defect chalcopyrite CdAl2Se4, under biaxial strain of +1.6% in the (001) plane
functional: r2SCAN
atomic volume: 26.4 Å³ per atom
lab value: unstrained CdAl2Se4 (I-4): volume = 25.20 Å³/atom (diffraction)

Ca4Pd2Au (R-3m)
functional: PBEsol
atomic volume: 24.6 Å³ per atom

rhombohedral LiBrF6 (R-3m)
functional: PBEsol
atomic volume: 15.2 Å³ per atom

tetragonal Ba3ZnP2O (P4/mmm)
functional: MS-B86bl
atomic volume: 32.1 Å³ per atom

HfSe2 (R-3m)
functional: r2SCAN+D3(BJ)
atomic volume: 25.7 Å³ per atom

orthorhombic intermetallic Zr3Bi2Ga (Cmcm)
functional: PET-OMAD-S (machine-learned potential)
atomic volume: 23.0 Å³ per atom

palmierite-type Sr3V2O8, under biaxial strain of +3% in the (0001) plane
functional: HSE06
atomic volume: 14.8 Å³ per atom
lab value: unstrained Sr3V2O8 (R-3m): volume = 14.10 Å³/atom (diffraction)

tetragonal intermetallic Nb4AlSn (I422)
functional: r2SCAN+SOC
atomic volume: 18.6 Å³ per atom

monoclinic yttrium aluminum silicide Y2Al3Si2 (C2/m), under biaxial strain of -1.2% in the (100) plane
functional: r2SCAN
atomic volume: 18.7 Å³ per atom
lab value: unstrained Y2Al3Si2 (C2/m): volume = 19.11 Å³/atom (293 K, diffraction)

tetragonal intermetallic VRh8 (I4/mmm), under 9 GPa
functional: HSE06
atomic volume: 13.0 Å³ per atom

trigonal zirconium tantalum gallium carbide ZrTaGaC (P-3m1)
functional: MS1
atomic volume: 15.4 Å³ per atom

orthorhombic cadmium zinc tin oxide CdZnSnO4 (Pmma), [001] axis strained uniaxially by -2%
functional: PBEsol
atomic volume: 12.8 Å³ per atom

BaSr2S3 (C2/m)
functional: r2SCAN
atomic volume: 29.4 Å³ per atom

orthorhombic lead hafnium sulfide PbHfS3 (Pnma)
functional: r2SCAN
atomic volume: 23.0 Å³ per atom
lab value: volume = 23.40 Å³/atom (diffraction)

rhombohedral intermetallic Ta2PtAl3 (R-3m)
functional: MACE-MPA-0 (machine-learned potential)
atomic volume: 15.5 Å³ per atom

tetragonal CO2 (P42/mnm)
functional: SevenNet-0+D3(BJ) (machine-learned potential)
remark: doubtful: it relaxed to a cell whose proportions differ from the given one's by over 8%
atomic volume: 14.4 Å³ per atom
lab value: CO2 (Pa-3): volume = 14.82 Å³/atom (150 K, diffraction)